DFT results

crystal  space group  case  theory  remark  maximum zone-center phonon frequency (no LO-TO splitting) [1/cm]  expt.
hexagonal diamond Si  -  (10-10) biaxial strain, ε = +3%  GGA-PBEsol  without LO-TO splitting  486  unstrained Si (4-layer polytype, P63/mmc): highest zone-centre phonon = 516 cm⁻¹ (powder, Raman at room temperature)
L12 Fe3Ga  Pm-3m  -  HSE03  without LO-TO splitting  285  -
Au2Cu2SnSb  I4mm, No. 107  (001) biaxial strain, ε = -2%  MACE-MPA-0 (machine-learned potential)  without LO-TO splitting  156  -
Cu3Au-type MnNi3  -  (001) biaxial strain, ε = -0.8%  HSE12s  without LO-TO splitting  275  -
CaAgSn3  I4mm  -  HSE  without LO-TO splitting  183  -
Hf2Al  P6_3/mmc, No. 194  -  LDA  without LO-TO splitting  311  -
BaAuZn2Ga  Imm2, No. 44  under 2 GPa  MACE-MPA-0 (machine-learned potential)  without LO-TO splitting  157  -
PbTiO3  P2_1/m, No. 11  (100) biaxial strain, ε = +3%  r²SCAN  without LO-TO splitting  802  unstrained PbTiO3 (tetragonal perovskite, P4mm): highest zone-centre phonon = 626.8 cm⁻¹ (ceramic, 300 K, unpolarised Raman)
Ta8Pd  I4/mmm, No. 139  -  r²SCAN  without LO-TO splitting  178  -
Pd5Ag2Cu  I4/mmm, No. 139  -  GGA-PBEsol  without LO-TO splitting  240  -
ZnGa2GeN4  Pm, No. 6  -  GGA-PBEsol  without LO-TO splitting  762  -
Hg3SeTe2  I-4m2, No. 119  -2.25% [100] uniaxial strain, lateral dimensions fixed  r²SCAN  without LO-TO splitting  152  -
Ca4PCl5  C2/m  -  r²SCAN  without LO-TO splitting  298  -
ordered In0.75Al0.25Sb0.5As0.5  R3m, No. 160  (0001) biaxial strain, ε = +2.4%  GGA-PBEsol  without LO-TO splitting  331  -
RbCrF6  R-3, No. 148  -  MACE-MPA-0 (machine-learned potential)  doubtful; without LO-TO splitting  570  -
ordered Sc0.5In0.5WN3  Pm, No. 6  (100) biaxial strain, ε = -1%  SevenNet-0 (machine-learned potential)  without LO-TO splitting  833  -
Mg2V2O7  C2/m, No. 12  -  PET-OMAD-S (machine-learned potential)  without LO-TO splitting  895  -
ordered Sr0.25Ca0.75S  P4/mmm, No. 123  -  PET-OMat-S (machine-learned potential)  without LO-TO splitting  280  -
In5Al2As5P2  R3m, No. 160  -  PET-MAD-S 1.6 (machine-learned potential)  without LO-TO splitting  389  -
GaAl2P2As  P3m1, No. 156  +1% [11-20] uniaxial strain  r²SCAN  without LO-TO splitting  440  -
laitakarite (Bi4Se3)  R-3m  -4.5% uniaxial strain along [1-100]  rVV10  without LO-TO splitting  157  -
SrPbSb2O4Cl2  Amm2, No. 38  -  r²SCAN  without LO-TO splitting  593  -
K2PbSTe  P21/m  +3.6% shear strain between [100] and [010]  GGA-PBEsol  without LO-TO splitting  285  -
ordered Hg0.2Zn0.8S0.2Se0.8  R3m, No. 160  -  MACE-MPA-0 (machine-learned potential)  without LO-TO splitting  295  -